diindium trisulfide, substitutional Cl on the S site (site 3 of 3) in a sheet, site fraction 1/12 by r2SCAN+D4 => calculated widest gap in the density of states around EF 2.068 eV, calculated energy gap between occupied and unoccupied states 0.000 eV
Hf4IrZn3 in Pmmm, neutral antisite Ir on the Hf sublattice (next to 8 Zn), relative to the pure elements, supercell of 32 atoms by r2SCAN => energy of formation 0.75 eV
Ni4Pd3PtSi8 in Pm by HSE06 => near-Fermi-level density of states (DOS, window half-width ≈ 0.4 eV) 0.210 states/eV per atom
BaTi2AlO6 in Cm by r2SCAN => max. atomic spin moment ms 0.643 μ_B
B2BaO7Sb2 in R32 by HSE06 => calculated widest gap in the density of states around EF 3.585 eV, calculated energy gap between occupied and unoccupied states 3.585 eV
Ca2CuGe3Ni4 in P-4m2, neutral vacant Ni site (site 1 of 3), relative to the pure elements, supercell of 30 atoms by LDA (remark: doubtful: it includes the strain energy of another functional's geometry) => energy of formation 1.07 eV
IrInO4 in I41md, (110) surface, 7.0 Å film by MACE-MPA-0 (machine-learned potential) => surface energy per unit area 0.91 J m⁻²
As3SbY4 in Cmmm, substitutional Ge on the Sb site, site fraction 1/4 by r2SCAN => near-Fermi-level density of states (DOS, window half-width ≈ 0.4 eV) 0.181 states/eV per atom
TbHO2 in P21/m, (010) surface, 3.6 Å film by GAM => max. atomic spin moment ms 5.704 μ_B
AuCo2Cu3Sn6(11-20) in P312, d_slab = 10.6 Å by HSE06 => near-Fermi-level density of states (DOS, window half-width ≈ 0.2 eV) 0.457 states/eV per atom
Cu2TaZn3(110) in P4/mmm, d_slab = 8.0 Å by HSE06 (remark: doubtful: it includes the strain energy of another functional's geometry) => surface energy per unit area 1.64 J m⁻²
magnesium diiodide in P3m1, 2D form, layer count 2 by HSEsol => E_vac − E_VBM 7.09 eV
RbCu2Br3 in Cmcm, neutral Cu interstitial, 24-atom cell by r2SCAN+D3(BJ) => total magnetization of the cell 0.994 μ_B, max. atomic spin moment ms 0.194 μ_B
N2OTaY(010) in Pmc21, d_slab = 12.2 Å by vdW-DF3-opt2 => calculated minimum direct band gap 2.430 eV [measured: bulk N2OTaY (alloy, Pnma): band gap 2.1 eV (diffuse reflectance)]
distrontium cerium oxide(100) in Pbam, d_slab = 12.1 Å by r2SCAN+D3(BJ) => electron affinity (EA) 2.75 eV
Pd2Se3Te in Pc, neutral vacant Pd site (next to 4 Se and 2 Te), relative to the pure elements, supercell of 24 atoms by HSE06 (remark: doubtful: it includes the strain energy of another functional's geometry) => energy of formation 0.72 eV
perovskite H3LiNi, neutral B interstitial, calculated in a cell of 40 atoms by LDA => near-Fermi-level density of states (DOS, window half-width ≈ 0.4 eV) 0.141 states/eV per atom
Ti2NbSi6 in C222, As substituting for Si (14-fold site), 1 in 24 by r2SCAN+SOC (remark: doubtful: it includes the strain energy of another functional's geometry) => energy of substitution -0.18 eV
Ge3LaY in C2/c, substitutional Ca on the Y site, site fraction 1/6 by r2SCAN => unit-cell parameter a 4.387 Å, b 26.94 Å, cell parameter along the c axis 4.017 Å, ⟨d⟩ from the doped site to its 7 NNs 3.033 Å, volume change per atom 0.564 %
AsNb2P in C2, substitutional W on the Nb site (site 3 of 5), site fraction 1/16 by r2SCAN+D3(BJ)-ATM (remark: doubtful) => calculated energy gap between occupied and unoccupied states 0.000 eV
InGaAl2N4 in I-42m, Si substituting for Al, 1 in 8 by r2SCAN => calculated widest gap in the density of states around EF 2.289 eV, calculated energy gap between occupied and unoccupied states 0.000 eV
Ge2SrZn2 in P4/nmm by r2SCAN => ΔHf -0.42 eV/atom
Al2GaInNP3 in Cm by HSE06 (remark: doubtful: it includes the strain energy of another functional's geometry) => mixing enthalpy with respect to P3m1 In2Al2NP3 and P3m1 Ga2Al2NP3 -1.641 meV/atom
BiCuMnSe3(001) in P21/m, d_slab = 16.5 Å by HSE06 (remark: not the ground state) => net magnetization 0.83 Bohr magnetons per atom